{"compound": "monoclinic C3Mg2", "space_group": "No. 12", "system": "(100) biaxial strain, ε = +3%", "method": "HSE06", "d_max from C to its first coordination shell [Å]": 1.321, "relative change in the (100) interplanar spacing [%]": -2.877}
{"compound": "tetragonal Ag2MgSe4Si", "space_group": "No. 121", "method": "TM", "cell volume per atom [Å3/atom]": 25}
{"compound": "ZrAl3-type Pd3In", "space_group": "I4/mmm", "system": "+2% biaxial strain in the (100) plane", "method": "OFR2", "cell volume per atom [Å3/atom]": 16}
{"compound": "TiCuCoAl", "space_group": "F-43m", "system": "on the lattice of TiIrCoAl", "method": "PBEsol", "remark": "without LO-TO splitting", "highest Γ-point phonon frequency [cm-1]": 296}
{"compound": "monoclinic CILaN2", "space_group": "No. 11", "method": "PBEsol", "Debye temperature from elastic wave velocities [K]": 327.4}
{"compound": "KRbMg2Bi2", "space_group": "P4mm", "method": "PET-OMat-S (machine-learned potential)", "C44 [GPa]": 10.01, "polycrystalline Poisson's ratio ν (Hill average)": 0.231, "polycrystalline longitudinal elastic wave velocity v_l [km/s]": 2.709, "transverse elastic wave velocity in the polycrystal [km/s]": 1.603, "Debye temperature from elastic wave velocities [K]": 159.9}
{"compound": "orthorhombic Br5CsMgRb2", "space_group": "No. 71", "system": "(100) biaxial strain, ε_∥ = +1.5%, ε_⊥ = 0", "method": "PET-MAD-S 1.6+D3(BJ) (machine-learned potential)", "strain energy [meV atom⁻¹]": 2.090, "average in-plane normal stress (+ tensile, − compressive) [GPa]": 0.593}
{"compound": "VIr3", "space_group": "Pm-3m", "method": "optB88-vdW", "cell volume per atom [Å3/atom]": 14, "experiment": "volume 13.83 Å³/atom (diffraction)"}
{"compound": "MgOCl", "space_group": "C2/m", "method": "DD-r2SCANH", "calculated min. direct gap [eV]": 7.678}
{"compound": "In3Ga3Sb2As2P2", "space_group": "Cm", "method": "PBEsol", "cell volume per atom [Å3/atom]": 26}
{"compound": "cubic GeNi7", "space_group": "No. 225", "method": "LDA", "heat of formation [eV/atom]": -0.2}
{"compound": "trigonal Al2Ge2La", "space_group": "No. 164", "method": "PBEsol", "lowest zone-center optical phonon frequency (negative if imaginary) [cm-1]": 99.70}